We ran PBEsol on NbNaTe2 (#187) and found that its bulk modulus is 50 GPa. We ran PBEsol+D3(BJ) on BeCsBr2Cl (#36) and found that its calculated band gap is 4.7 eV. We ran PBEsol on AlIn3SbN3 (#25) and found that its shear modulus (Hill average) is 36.61 GPa, its Young's modulus (Hill average) is 97.98 GPa, its Poisson's ratio (Hill average) is 0.338, its longitudinal speed of sound in a polycrystal is 4.895 km/s, its transverse speed of sound in a polycrystal is 2.422 km/s and its elastic Debye temperature is 310.0 K. We ran HSE06 on Ta3ZrSi2 (#42) and found that its formation energy is -0.7 eV per atom. Measurements on ZnSiAs2 (I-42d) find a band gap of 1.7 eV. When chalcopyrite zinc silicon arsenide is calculated with RS-DDH, the calculated band gap is 1.6 eV. When ZnSnP2 (I-42d) is measured, the formation enthalpy is -86.6 kJ/mol. When chalcopyrite ZnSnP2 (I-42d) is calculated with N12, the formation energy is -0.2 eV per atom. We ran PET-MAD-S 1.6 (machine-learned potential) on Al5Ga2P4As3 (#160) and found that its bulk modulus is 74 GPa. We ran rMS-RPBEl on Na2KCsC4 (#25) and found that its formation energy is 0.2 eV per atom. We ran PBEsol on Rh9VTi2 (#164) and found that its density of states within about 0.4 eV of the Fermi level is 0.795 states/eV per atom, its shear modulus (Hill average) is 155.9 GPa, its Young's modulus (Hill average) is 392.2 GPa, its highest zone-centre vibration of the computed cell is 272.3 cm⁻¹, its energy of mixing from TiRh3 and VRh3 in the Pm-3m structure is -7.181 meV/atom and its Poisson's ratio (Hill average) is 0.258. When TiTaC (#8) (with the lattice vectors of TaVC) is calculated with r2SCAN+SOC, the density of states within about 0.2 eV of the Fermi level is 0.642 states/eV per atom. When Ba2CaS3 (P-3m1) is calculated with PET-OMAD-S (machine-learned potential), the volume is 29 Å³ per atom. When vulcanite CuTe (Pmmn) is calculated with rVV10, the mean Fermi velocity is 6.628 10⁵ m/s.